Sr2ZrTiO6 [No. 225] by PBEsol => Hill-averaged shear modulus G_H 100.2 GPa, VRH Young's modulus 252.4 GPa, relative energy vs. the I4/m polymorph 15.32 meV per atom, VRH Poisson's ratio 0.259, longitudinal sound velocity v_l (polycrystalline) 7.644 km/s
CdHgTe2 [No. 156] by LDA => Hill-averaged shear modulus G_H 14.35 GPa, VRH Young's modulus 38.93 GPa, elastic constant C11 65.69 GPa, elastic constant C12 38.45 GPa, elastic constant C13 30.66 GPa, elastic constant C33 77.36 GPa
PtPdCo2 [No. 47] by PET-OMat-S (machine-learned potential) => Hill-averaged shear modulus G_H 88.79 GPa, VRH Young's modulus 222.2 GPa, VRH Poisson's ratio 0.251, longitudinal sound velocity v_l (polycrystalline) 4.531 km/s, polycrystalline shear wave velocity 2.611 km/s, elastic-constant Debye temperature T_D 363.7 K
Co2ZnAs [No. 225] by MACE-MPA-0 (machine-learned potential) => Hill-averaged shear modulus G_H 31.00 GPa, VRH Young's modulus 87.75 GPa, elastic constant C11 200.0 GPa, elastic constant C12 158.5 GPa, elastic constant C44 40.58 GPa, VRH Poisson's ratio 0.415
TlVC2 [No. 160] by PET-MAD-S 1.6 (machine-learned potential) => Hill-averaged shear modulus G_H 34.90 GPa, VRH Young's modulus 95.58 GPa, elastic constant C11 189.7 GPa, elastic constant C12 105.7 GPa, elastic constant C13 75.46 GPa, elastic constant C33 204.4 GPa
AgCuCl2 [No. 156], in the unit cell of AgCuBr2 by GFN1-xTB (tight binding) => Hill-averaged shear modulus G_H 12.39 GPa, VRH Young's modulus 31.34 GPa, elastic constant C11 37.67 GPa, elastic constant C12 13.96 GPa, elastic constant C13 12.24 GPa
MgCd2SSe2 [No. 44] by PBE => Hill-averaged shear modulus G_H 16.43 GPa, VRH Young's modulus 44.27 GPa
MnCrP2 [No. 164] by PET-OMat-S (machine-learned potential) => Hill-averaged shear modulus G_H 86.51 GPa, VRH Young's modulus 218.4 GPa, elastic constant C11 189.5 GPa, elastic constant C12 98.39 GPa, elastic constant C13 145.5 GPa, elastic constant C33 306.1 GPa
PdNi3Si4 [No. 38] by MACE-MPA-0 (machine-learned potential) => Hill-averaged shear modulus G_H 62.25 GPa, VRH Young's modulus 166.0 GPa
TmLi2In [Fm-3m] by MACE-MPA-0 (machine-learned potential) => Hill-averaged shear modulus G_H 30.97 GPa, VRH Young's modulus 77.35 GPa, elastic constant C11 72.71 GPa, elastic constant C12 40.65 GPa, elastic constant C44 48.03 GPa, VRH Poisson's ratio 0.249
Al2AsSb [No. 160] by PET-OMat-S (machine-learned potential) => Hill-averaged shear modulus G_H 32.38 GPa, VRH Young's modulus 81.67 GPa, elastic constant C11 104.5 GPa, elastic constant C12 34.50 GPa, elastic constant C13 29.91 GPa, elastic constant C33 114.9 GPa
WTeO6 [No. 99] by PET-OMat-S (machine-learned potential) (remark: doubtful) => Hill-averaged shear modulus G_H 145.2 GPa, VRH Young's modulus 350.5 GPa, elastic constant C11 453.5 GPa, elastic constant C12 196.1 GPa, elastic constant C13 -17.80 GPa, elastic constant C33 568.3 GPa
Mg2CdZnS4 [No. 6] by PET-OMat-S (machine-learned potential) => Hill-averaged shear modulus G_H 21.43 GPa, VRH Young's modulus 57.08 GPa
In3AlSb3As [No. 160] by PBE => Hill-averaged shear modulus G_H 21.49 GPa, VRH Young's modulus 55.05 GPa, elastic constant C11 74.55 GPa, elastic constant C12 27.83 GPa, elastic constant C13 23.20 GPa, elastic constant C33 79.40 GPa
LuBi2FeO6 [No. 146] by PET-OMat-S (machine-learned potential) => Hill-averaged shear modulus G_H 42.52 GPa, VRH Young's modulus 111.2 GPa, elastic constant C11 185.0 GPa, elastic constant C12 102.7 GPa, elastic constant C13 48.92 GPa, elastic constant C33 129.5 GPa
h-boron nitride, pressure: 3 GPa by rev-vdW-DF2 => Hill-averaged shear modulus G_H 103.7 GPa, VRH Young's modulus 256.9 GPa, elastic constant C11 950.8 GPa, elastic constant C12 224.3 GPa, elastic constant C13 -1.38 GPa; vs measured: BN (hexagonal layered, P63/mmc) at ambient pressure: C11 819 GPa (Brillouin scattering); BN (hexagonal, P63/mmc): Young's modulus 33.9 GPa (ceramic, 297 K, hot-pressed, 97% BN, perpendicular to molding pressure); BN (hexagonal, P63/mmc) at ambient pressure: C12 150 GPa (pyrolytic); BN (zincblende, F-43m) at ambient pressure: shear modulus 399 GPa (single crystal, Brillouin scattering)
NbWMo3 [Fmm2] by MACE-MPA-0 (machine-learned potential) => Hill-averaged shear modulus G_H 107.3 GPa, VRH Young's modulus 287.9 GPa, VRH Poisson's ratio 0.341, longitudinal sound velocity v_l (polycrystalline) 6.204 km/s, polycrystalline shear wave velocity 3.045 km/s, elastic-constant Debye temperature T_D 402.4 K
CsLiNb2O6 [No. 146] by MACE-MPA-0+D3(BJ) (machine-learned potential) => Hill-averaged shear modulus G_H 21.01 GPa, VRH Young's modulus 55.16 GPa, elastic constant C11 141.9 GPa, elastic constant C12 63.74 GPa, elastic constant C13 16.31 GPa, elastic constant C33 48.63 GPa
MnPt2Co [P3m1] by PET-OMat-S (machine-learned potential) (remark: not the ground state) => Hill-averaged shear modulus G_H 44.65 GPa, VRH Young's modulus 123.1 GPa, elastic constant C11 250.5 GPa, elastic constant C12 155.1 GPa, elastic constant C13 113.2 GPa, elastic constant C33 260.6 GPa
Ti2N2O [No. 36] by PBE => Hill-averaged shear modulus G_H 29.43 GPa, VRH Young's modulus 80.44 GPa, VRH Poisson's ratio 0.367, longitudinal sound velocity v_l (polycrystalline) 7.093 km/s, polycrystalline shear wave velocity 3.253 km/s
L12 ScIn3 by SevenNet-0 (machine-learned potential) => Hill-averaged shear modulus G_H 7.37 GPa, VRH Young's modulus 21.25 GPa, elastic constant C11 68.54 GPa, elastic constant C12 57.00 GPa, elastic constant C44 8.69 GPa, VRH Poisson's ratio 0.442
W3MoO12 [No. 123] by PBEsol => Hill-averaged shear modulus G_H 127.4 GPa, VRH Young's modulus 325.0 GPa, elastic constant C11 628.1 GPa, elastic constant C12 48.16 GPa, elastic constant C13 46.21 GPa
Ca3SiS [Imma] by r²SCAN => Hill-averaged shear modulus G_H 17.97 GPa, VRH Young's modulus 47.05 GPa, VRH Poisson's ratio 0.309, longitudinal sound velocity v_l (polycrystalline) 5.544 km/s, polycrystalline shear wave velocity 2.917 km/s
BiSbSeTe2 [No. 10] by MACE-MPA-0+D3(BJ) (machine-learned potential) => Hill-averaged shear modulus G_H 17.96 GPa, VRH Young's modulus 45.84 GPa, highest Γ-point phonon frequency of the simulation cell 173.5 cm^-1, ΔE relative to the P21/m configuration -1.202 meV per atom
cubic perovskite magnesium metastannate by PET-MAD-S 1.6 (machine-learned potential) => Hill-averaged shear modulus G_H 83.55 GPa, VRH Young's modulus 216.7 GPa, elastic constant C11 348.6 GPa, elastic constant C12 92.11 GPa, elastic constant C44 62.28 GPa
HfZrSi3 [Cc] by PET-OMat-S (machine-learned potential) => Hill-averaged shear modulus G_H 55.51 GPa, VRH Young's modulus 146.1 GPa, VRH Poisson's ratio 0.316, longitudinal sound velocity v_l (polycrystalline) 5.386 km/s, polycrystalline shear wave velocity 2.795 km/s, elastic-constant Debye temperature T_D 365.5 K
Ga2AlP2N [P3m1] by PET-OMat-S (machine-learned potential) => Hill-averaged shear modulus G_H 50.08 GPa, VRH Young's modulus 126.6 GPa, elastic constant C11 153.7 GPa, elastic constant C12 57.03 GPa, elastic constant C13 45.40 GPa, elastic constant C33 203.2 GPa
TaWCN [Pmm2] by MACE-MPA-0 (machine-learned potential) => Hill-averaged shear modulus G_H 141.2 GPa, VRH Young's modulus 374.6 GPa, VRH Poisson's ratio 0.326, longitudinal sound velocity v_l (polycrystalline) 5.989 km/s, polycrystalline shear wave velocity 3.041 km/s, elastic-constant Debye temperature T_D 461.6 K
Mg2Pb [Fm-3m], on the lattice of Mg2Sn by PET-OMat-S (machine-learned potential) => Hill-averaged shear modulus G_H 22.01 GPa, VRH Young's modulus 56.96 GPa, elastic constant C11 71.35 GPa, elastic constant C12 33.52 GPa, elastic constant C44 24.34 GPa, VRH Poisson's ratio 0.294; vs measured: unstrained Mg2Pb (Fm-3m): shear modulus 28.3 GPa, Young's modulus 68.2 GPa, C11 71.7 GPa, C12 22.1 GPa, C44 30.9 GPa, Poisson's ratio 0.21
MgZnGe2O6 [No. 26] by SevenNet-l3i5+D3(BJ) (machine-learned potential) => Hill-averaged shear modulus G_H 103.4 GPa, VRH Young's modulus 265.3 GPa, VRH Poisson's ratio 0.283, longitudinal sound velocity v_l (polycrystalline) 7.659 km/s, polycrystalline shear wave velocity 4.216 km/s, elastic-constant Debye temperature T_D 661.9 K
antifluorite dimagnesium germanide by PET-OMAD-S (machine-learned potential) => Hill-averaged shear modulus G_H 35.30 GPa, VRH Young's modulus 85.24 GPa, elastic constant C11 95.55 GPa, elastic constant C12 25.04 GPa, elastic constant C44 35.34 GPa, VRH Poisson's ratio 0.207; vs measured: shear modulus 46.9 GPa (single crystal, isotropic average of measured single-crystal elastic constants), C11 117.9 GPa, C12 23 GPa, C44 47 GPa (single crystal, 298 K, adiabatic)
Fe6PtGe [No. 123] by SevenNet-l3i5 (machine-learned potential) (remark: doubtful: it relaxed to a cell whose proportions differ from the given one's by over 8%) => Hill-averaged shear modulus G_H 34.68 GPa, VRH Young's modulus 95.80 GPa, elastic constant C11 159.0 GPa, elastic constant C12 112.4 GPa, elastic constant C13 125.0 GPa, elastic constant C33 168.9 GPa